Computed values

## Hf5Al2C3 (space group R-3m), +1% (0001) biaxial strain
DFT (PBE) results
density of states within about 0.2 eV of the Fermi level: 0.267 states/eV per atom
energy relative to the unstrained cell: 3.206 meV/atom
mean in-plane stress, positive in tension: 3.425 GPa

## GeSiSb2Cl2 (space group Pmm2), lattice fixed to that of GeSiAs2Cl2
DFT-LDA results
remark: doubtful
density of states within about 0.2 eV of the Fermi level: 0.416 states/eV per atom

## alpha-tin (space group Fd-3m)
LAK results
density of states within about 0.2 eV of the Fermi level: 0.035 states/eV per atom
shear modulus (Hill average): 23.78 GPa
Young's modulus (Hill average): 58.35 GPa
elastic constant C11: 58.24 GPa
elastic constant C12: 24.30 GPa
elastic constant C44: 29.81 GPa
measured: C11 = 69 GPa (inelastic neutron scattering), C12 = 29.3 GPa (gray tin, 300 K), C44 = 36.2 GPa (inelastic neutron scattering); Sn (I41/amd): shear modulus = 17.2 GPa, Young's modulus = 55 GPa (polycrystal, rolled)

## Cu2InSn (space group P4/mmm)
DFT (PBEsol) results
remark: doubtful
density of states within about 0.2 eV of the Fermi level: 0.373 states/eV per atom

## 1T-platinum diselenide (space group P-3m1), at 2 GPa
r2SCAN meta-GGA results
density of states within about 0.2 eV of the Fermi level: 0.194 states/eV per atom

## Pb2Si3C3Sn2 (space group R3m)
rev-vdW-DF2 results
density of states within about 0.2 eV of the Fermi level: 0.322 states/eV per atom

## AgAl (space group R-3m), input structure in space group R-3m
r2SCAN meta-GGA results
density of states within about 0.2 eV of the Fermi level: 0.252 states/eV per atom
energy relative to the Cmmm structure: -67.24 meV/atom

## HfZr3C2N2 (space group Cm), +0.75% biaxial strain in the (100) plane
DFT (PBE) results
density of states within about 0.2 eV of the Fermi level: 0.261 states/eV per atom
energy relative to the unstrained cell: 2.138 meV/atom
mean in-plane stress, positive in tension: 3.713 GPa

## Hf3V2 (space group P3m1)
DFT-LDA results
density of states within about 0.2 eV of the Fermi level: 1.399 states/eV per atom
spin polarisation near the Fermi level: 7.72 %
largest spin moment on one atom: 0.920 μB

## CeAuSb2 (space group P4/nmm)
SCAN results
remark: doubtful
density of states within about 0.2 eV of the Fermi level: 1.147 states/eV per atom
spin polarisation near the Fermi level: 75.50 %

## ZrSnSe4, nanosheet, -1.6% in-plane biaxial strain
DFT-LDA results
density of states within about 0.2 eV of the Fermi level: 0.198 states/eV per atom
energy relative to the unstrained cell: 5.304 meV/atom
mean in-plane stress, positive in tension: -1.302 N/m

## TiReTe4 (space group P-6m2), at 0.5 GPa
rVV10 results
density of states within about 0.2 eV of the Fermi level: 0.714 states/eV per atom
spin polarisation near the Fermi level: 4.80 %
largest spin moment on one atom: 0.198 μB

## MoReSe4 (space group Cm)
rev-vdW-DF2 results
density of states within about 0.2 eV of the Fermi level: 0.434 states/eV per atom

## Ru6BSi2 (space group P-62m)
DFT (PBE) results
density of states within about 0.2 eV of the Fermi level: 0.818 states/eV per atom

## zirconium silicon telluride (ZrSiTe) (space group P4/nmm)
PBE+D3(BJ) results
remark: doubtful
density of states within about 0.2 eV of the Fermi level: 0.101 states/eV per atom

## TiSSe, nanosheet
revPBE results
density of states within about 0.2 eV of the Fermi level: 0.153 states/eV per atom

## GeSi4C5 (space group R3m), at 1.5 GPa
vdW-DF-cx results
remark: doubtful
density of states within about 0.2 eV of the Fermi level: 0.176 states/eV per atom

## MnFeSeTe (space group Pmm2)
r²SCAN+rVV10 results
density of states within about 0.2 eV of the Fermi level: 0.546 states/eV per atom
mean Fermi velocity: 3.490 10⁵ m/s
spin polarisation near the Fermi level: 2.63 %
largest spin moment on one atom: 2.866 μB

## FeAlNAs (space group P3m1)
DFT (PBE) results
remark: not the ground state
density of states within about 0.2 eV of the Fermi level: 0.822 states/eV per atom
mean Fermi velocity: 3.000 10⁵ m/s
spin polarisation near the Fermi level: -48.06 %
largest spin moment on one atom: 3.193 μB

## Co3Ge2 (space group P-6m2)
DFT-LDA results
density of states within about 0.2 eV of the Fermi level: 1.058 states/eV per atom
spin polarisation near the Fermi level: -28.04 %
largest spin moment on one atom: 0.452 μB

## lanthanum hexaboride (LaB6) (space group Pm-3m), lattice fixed to that of EuB6
DFT (PBEsol) results
density of states within about 0.2 eV of the Fermi level: 0.129 states/eV per atom

## osmium (Os) (space group P6_3/mmc), at 5 GPa
DFT (PBEsol) results
density of states within about 0.2 eV of the Fermi level: 0.581 states/eV per atom
mean Fermi velocity: 8.090 10⁵ m/s
melting point: 3545 K
measured: Os (hcp, P63/mmc) at ambient pressure: melting point = 3327 K

## GeSiCSn (space group Pmm2)
r2SCAN meta-GGA results
density of states within about 0.2 eV of the Fermi level: 0.269 states/eV per atom
mean Fermi velocity: 8.498 10⁵ m/s

## PbCdTe2 (space group R-3m), uniaxially strained by -2.4% along [0001]
DFT (PBEsol) results
density of states within about 0.2 eV of the Fermi level: 0.112 states/eV per atom